Formula & Space group & System & Theory & Result & lab value \\
\hline
NiMn$_{2}$O$_{6}$ & P$\bar{3}$1m & for T = 300 K & r2SCAN+U & cutoff frequency for 50% of the phonon heat transport 107 cm-1; cutoff frequency for 90% of the phonon heat transport 237 cm-1 & - \\
Sr$_{2}$CaTe$_{3}$ & P$\bar{3}$m1 & - & r2SCAN+rVV10 & phonon free energy F$_{ph}$(50 K) 19 meV atom⁻¹; phonon free energy F$_{ph}$(100 K) 12 meV atom⁻¹; phonon free energy F$_{ph}$(200 K) -16 meV atom⁻¹; phonon free energy F$_{ph}$(298 K) -55 meV atom⁻¹; phonon free energy F$_{ph}$(600 K) -222 meV atom⁻¹; phonon free energy F$_{ph}$(1000 K) -502 meV atom⁻¹ & - \\
Cu$_{2}$MoO$_{4}$(SeO$_{3}$) & P2$_{1}$/c & - & r2SCAN+rVV10 and HSE06 & optical dielectric constant 3.85; index of refraction 1.96; optical birefringence 0.173; reflectance in the transparent region below the gap 0.106; electronic contribution to the polarizability 17.0 Å³ per formula unit; frequency of the highest polar LO mode 961 cm-1 & - \\
YAM (yttrium aluminium monoclinic) & - & for T = 300 K & DFT (r2SCAN) & lattice thermal conductivity 3.3 W/(m·K); isotopically pure lattice thermal conductivity 3.3 W/(m·K); lattice contribution to the thermal conductivity with 100 nm grains 2.3 W/(m·K); phonon thermal diffusivity 1.4 mm²/s; volumetric specific heat at constant volume 2.31 MJ/(m³ K); heat-capacity-weighted anharmonic linewidth (% of frequency) 2.7 & - \\
ordered In$_{0.125}$Al$_{0.875}$N & Cm & holes & r2SCAN with spin–orbit coupling & Seebeck coefficient at 600 K and a carrier concentration of 1e+18 cm⁻³ 794 μV/K; Seebeck coefficient at 600 K and a carrier concentration of 1e+19 cm⁻³ 596 μV/K; Seebeck coefficient at 600 K and a carrier concentration of 1e+20 cm⁻³ 400 μV/K; Seebeck coefficient at 600 K and a carrier concentration of 1e+21 cm⁻³ 214 μV/K & - \\
MgZnMn$_{2}$O$_{6}$ & R3 & for T = 300 K & r2SCAN+U & median mean free path of heat-carrying phonons 85 nm; median group velocity of heat-carrying phonons 4.2 km s⁻¹; median relaxation time τ of the heat carriers 18 ps & - \\
inverse spinel dimagnesium titanate & Imma & - & DFT (r2SCAN) & E$_{form}$ -3.1 eV per atom & Mg2TiO4 (alloy, Fd-3m): formation enthalpy -2163 kJ/mol (298 K, quoted from thermochemical tables) \\
skutterudite rhodium triantimonide & - & - & DFT (r2SCAN) & pressure derivative of the highest mode frequency 5.0 cm-1/GPa; mode Grüneisen parameter γ of the highest optical phonon 2.14; lowest Grüneisen parameter among modes from 50 cm-1 upward 0.0; B$_{0}$ 97 GPa & bulk modulus 95 GPa (skutterudite, powder, 298 K, Birch fit below 10 GPa, B0' fixed at 6, high-pressure XRD) \\